DFT results

Within HSE06 hybrid DFT, BaMgAu2V2O8 [P-3, no. 147] is found to have a calculated smallest direct gap of 3.705 eV.
ScZn3InO6 [R3m, no. 160] was studied in HSE12s+SOC, where its calculated smallest direct gap equals 3.436 eV.
Within LAK, Mg2BN2Br [C2/c, no. 15] (at 8 GPa) is found to have a calculated smallest direct gap of 5.064 eV.
Within GW (G₀W₀@r2SCAN), Sc2Se3 [C2/c, no. 15] is found to have a calculated smallest direct gap of 1.976 eV. When Sc2Se3 (Fddd) is measured, the band gap is 2.13 eV.
Ba4BiCl5 [Immm] was studied in N12, where its calculated smallest direct gap equals 1.143 eV.
AgBSnO4 [I-4] was studied in DSH, where its calculated smallest direct gap equals 4.450 eV.
BiSCl [P21/m] was studied in r2SCAN+D3(BJ), where its calculated smallest direct gap equals 2.175 eV. Experimentally, BiSCl (Pnma) has a band gap of 1.89 eV (experimental value quoted from Springer Materials).
CN [Pnnm, no. 58] (+1% uniaxial strain along [010]) was studied in HSE06 hybrid DFT, where its calculated smallest direct gap equals 6.096 eV, its energy relative to the unstrained cell equals 0.945 meV/atom and its uniaxial stress, positive in tension equals 4.966 GPa.
CdPb2Sn2Te5 [Imm2, no. 44] was studied in HSE12 (remark: doubtful), where its calculated smallest direct gap equals 0.984 eV.
Within rVV10, MgZn3Se4 [P-43m] is found to have a calculated smallest direct gap of 1.357 eV.
ZnS [P63mc, no. 186] (+3% biaxial strain in the (0001) plane) was studied in PBEsol0, where its calculated smallest direct gap equals 3.545 eV. When unstrained ZnS (β, F-43m) is measured, the band gap is 3.6 eV (0 K).
w-BN [P63mc, no. 186] (-4.5% uniaxial strain along [11-20]) was studied in DD-r2SCANH, where its calculated smallest direct gap equals 10.25 eV. Experiment gives BN (hexagonal (h-BN), P63/mmc) a smallest direct gap of 6.4 eV (film, 300 K, photocurrent spectroscopy).
α-SnS was studied in DD-RSH-CAM (remark: doubtful: the result may owe much to the strain of another method's geometry), where its calculated smallest direct gap equals 1.595 eV. When it is measured, the smallest direct gap is 1.28 eV (orthorhombic puckered-layer (Pmcn), 300 K, polarized reflection/transmission).
Within HSE06 hybrid DFT, BaLa2HfO6 [R3, no. 146] is found to have a calculated smallest direct gap of 5.809 eV.
CsInBr2 [R-3m, no. 166] was studied in HSE06 hybrid DFT, where its calculated smallest direct gap equals 3.728 eV.
Ga3P2As [I-4m2, no. 119] (-3% biaxial strain in the (001) plane, other dimensions held) was studied in r2SCAN meta-GGA, where its calculated smallest direct gap equals 1.849 eV.
Within GW (G₀W₀@r2SCAN), PbGe4SiN8 [R3m, no. 160] is found to have a calculated smallest direct gap of 2.049 eV.
La6MoO12 [R-3] (-0.75% biaxial strain in the (10-10) plane) was studied in HSE06 hybrid DFT, where its calculated smallest direct gap equals 3.732 eV.
MoBr6 [P-31m, no. 162] was studied in HISS, where its calculated smallest direct gap equals 0.978 eV.
InGaO3 [R32, no. 155] was studied in GGA-PBEsol, where its calculated smallest direct gap equals 1.807 eV. In the lab, InGaO3 (β-Ga2O3 type, C2/m) shows a band gap of 3.3 eV (approximate).
Mg2ZnCdHf2O8 [Imm2, no. 44] (on the lattice of Mg2ZnCdPt2O8) was studied in r2SCAN meta-GGA, where its calculated smallest direct gap equals 3.857 eV.
GaAl4P5 [I-4m2, no. 119] was studied in HSE06 hybrid DFT, where its calculated smallest direct gap equals 2.405 eV.
Na2AgAsSe4 [I-4, no. 82] (on the lattice of Na2AgAsS4) was studied in rev-vdW-DF2, where its calculated smallest direct gap equals 0.612 eV.
Within HISS, Ta3Mn3Ir3Al2Tl [Imm2, no. 44] (-2.25% biaxial strain in the (001) plane, other dimensions held) is found to have a calculated smallest direct gap of 1.694 eV, an energy relative to the unstrained cell of 28.64 meV/atom and a mean in-plane stress, positive in tension of -14.74 GPa.